First-principles data

Within r²SCAN, AgBaLi2Zn (No. 107) is found to have a volume of 25 Å³ per atom.
Within PET-OMat-S (machine-learned potential), BiCd2O6Y (No. 146) is found to have an elastic constant C44 of 54.55 GPa, a Poisson's ratio (Hill average) of 0.319, a longitudinal speed of sound in a polycrystal of 5.241 km/s, a transverse speed of sound in a polycrystal of 2.701 km/s and an elastic Debye temperature of 369.5 K.
Within optPBE-vdW, AuCu5Sn2 (I4/mmm) (on the lattice of AuCu5Ga2) is found to have a density of states within about 0.2 eV of the Fermi level of 0.287 states/eV per atom.
Within PET-MAD-S 1.6 (machine-learned potential), Br3Cl3GeKSc (No. 1) (remark: without LO-TO splitting) is found to have a top optical phonon of 296 cm⁻¹.
Within optB86b-vdW, HfPt2Te6 (No. 148) is found to have a volume of 28 Å³ per atom.
In8P7As (P3m1) was studied in PET-OMat-S (machine-learned potential), where its lowest optical phonon at the zone centre (negative if imaginary) equals 25.86 cm⁻¹, its mean lattice thermal conductivity at 300 K equals 31.89 W/(m K), its lattice thermal conductivity across the c axis at 300 K equals 35.40 W/(m K), its lattice thermal conductivity along the c axis at 300 K equals 24.85 W/(m K) and its mean lattice thermal conductivity at 300 K with a single isotope of each element equals 32.00 W/(m K).
Within r²SCAN, CaCdN4Si2 (No. 82) is found to have a density of 4.600 g/cm³, a mean distance to the nearest neighbour of 1.896 Å, a lattice constant a of 5.007 Å, a lattice constant c of 7.623 Å and a mean distance from the Cd site to its 4 nearest neighbours of 2.329 Å.
Within GGA-PBEsol, Al2BaSe2Te2 (No. 66) (uniaxially strained by -2% along [100]) (remark: without LO-TO splitting) is found to have a top optical phonon of 400 cm⁻¹.
Within SevenNet-l3i5 (machine-learned potential), Cu3PSe4 (No. 215) ((001) plane strained biaxially by +0.5%) is found to have a volume of 21 Å³ per atom. When unstrained Cu3PSe4 (Pmn21) is measured, the volume is 20.39 Å³/atom (diffraction).
AgCuGa2O4 (P-6m2) was studied in DFT-LDA, where its volume equals 11 Å³ per atom.
Within r²SCAN, Ag2CaS4Sn (No. 121) is found to have a volume of 26 Å³ per atom.
Al2NP (Pmc21) (-3% biaxial strain in the (010) plane, other dimensions held) was studied in ωB97X, where its theoretical band gap equals 6.2 eV.